Calculated properties

With PBEsol, we obtain for Sc2AlBP4 in Cm, No. 8 (remark: doubtful: the gap is so narrow that the bands may be crossed or inverted) a calculated E_gap of 0.1 eV.
With MACE-MPA-0+D3(BJ) (machine-learned potential), we obtain for Sb2Te3 in R-3m, No. 166 an E_f of -0.1 eV per atom. When it is measured, the formation enthalpy is -56.5 kJ/mol, or -0.117 eV/atom (rhombohedral, 298 K).
Calculations on RuVO3 in R3c, No. 161 with PET-OMat-S (machine-learned potential) yield a C11 of -572.4 GPa, a C12 of 898.4 GPa, a C13 of 185.3 GPa, a C33 of 257.9 GPa, a C44 of 105.5 GPa and a highest Γ-point phonon frequency of the simulation cell of 563.5 cm-1.
Calculations on In2SeS in P-6m2 with PBE+D3(BJ) yield an E_f of -0.5 eV per atom.
Calculations on a scandium-on-molybdenum substitution (next to 6 S) in MoSSe in P-6m2, No. 187 (1 in every 8 substituted) with r2SCAN+D3(BJ) yield a substitutional energy of -0.1 eV.
Calculations on a ZrTiN2(11-20) slab in P-6m2, No. 187 (slab thickness = 6.2 Å) with PBE yield an average nearest-neighbor distance ⟨dNN⟩ of 2.048 angstrom, a film thickness t from the outermost nuclear positions of 4.726 angstrom and a shortest interatomic distance d_min of 1.972 angstrom.
With r²SCAN, we obtain for the (010) surface of CoNiGe2 in Pmn21 (5.3 Å film) an electron work function of 4.7 eV.
Calculations on a fluorine-on-oxygen substitution (site 1 of 2) in Li2BeSiO4 in C222_1, No. 20 (6.25% F substitution) with PBEsol yield a lattice parameter a of 6.936 angstrom, a unit-cell edge length b of 6.992 angstrom, a length of lattice vector c of 6.118 angstrom, a mean distance between the dopant and its 2 nearest neighbours of 1.725 angstrom and a ΔV/V (per-atom volumes) of 2.261 %.
Calculations on a PdNiGe(100) slab in P4/nmm, No. 129 (slab thickness = 3.6 Å) with PBE yield an electron work function of 4.7 eV.
With HSE06@PBE, we obtain for a MgZnO2(11-20) slab in P3m1, No. 156 (slab thickness = 8.2 Å) an ionization potential (IP) of 7.2 eV.
With r²SCAN, we obtain for pyrite-type PtSb2 in Pa-3, No. 205 an E_f of -0.5 eV per atom. Experiment gives PtSb2 (Pa-3) a formation enthalpy of -161 kJ/mol (at 298 K, by direct synthesis calorimetry).
With PBE0@PBE, we obtain for a β-Si3N4(0001) slab in P6_3/m, No. 176 (slab thickness = 7.3 Å) an E_vac − E_CBM of 3.0 eV. In experiments on Si3N4 (amorphous), the electron affinity is 2.1 eV.